With rSCAN, we obtain for TiSi4C5 in Imm2 a calculated E<sub>gap</sub> of 1.5 eV.
With HSE06@PBE, we obtain for SnHfPb<sub>2</sub>O<sub>6</sub> in I4/m, tetragonal a calculated E<sub>gap</sub> of 3.4 eV.
Calculations on VHfO<sub>4</sub> in P-4m2, tetragonal with vdW-DF-cx yield a calculated E<sub>gap</sub> of 0.0 eV.
With optB88-vdW, we obtain for W<sub>3</sub>V in Cmmm, orthorhombic (biaxially strained by +2.4% in the (010) plane) a calculated E<sub>gap</sub> of 0.0 eV.
Calculations on Al<sub>4</sub>Se<sub>3</sub>S in P3m1, trigonal ((0001) in-plane biaxial strain of +1.6%, no out-of-plane cell relaxation) with GW (G₀W₀@PBE) yield a calculated E<sub>gap</sub> of 2.1 eV.
Calculations on AlScN<sub>2</sub> in P4/mmm, tetragonal with HSEsol yield a calculated E<sub>gap</sub> of 1.7 eV.
Calculations on Zn<sub>3</sub>MgO<sub>4</sub> in Pmn2<sub>1</sub>, orthorhombic with GGA-PBEsol yield a calculated E<sub>gap</sub> of 1.1 eV. Experimentally, Zn3MgO4 (alloy, P63mc) has a band gap of 3.83 eV (film, optical absorption).
Calculations on ReMoO6 in Cmmm (+0.75% biaxial strain in the (100) plane) with GGA-PBE yield a calculated E<sub>gap</sub> of 0.0 eV.
Calculations on PbSi3Ge4 in Amm2 with B3LYP (remark: doubtful: the k-mesh, or the interpolation on it, may be too coarse) yield a calculated E<sub>gap</sub> of 0.6 eV.
Calculations on TiTa5Al2C4 in P3m1 (-1.6% uniaxial strain along [11-20]) with GGA-PBE yield a calculated E<sub>gap</sub> of 0.0 eV.
With GGA-PBEsol, we obtain for HfTiGe2 in Cmmm (+1.5% biaxial strain in the (100) plane) a calculated E<sub>gap</sub> of 0.0 eV.
With PBE0, we obtain for cubic barium metatitanate ([110] axis strained uniaxially by +1%) a calculated E<sub>gap</sub> of 3.8 eV. Experiment gives unstrained BaTiO3 (Pm-3m) a band gap of 3.41 eV (thermal gap from high-temperature equilibrium conductivity (above 600 C), conductivity minimum vs PO2).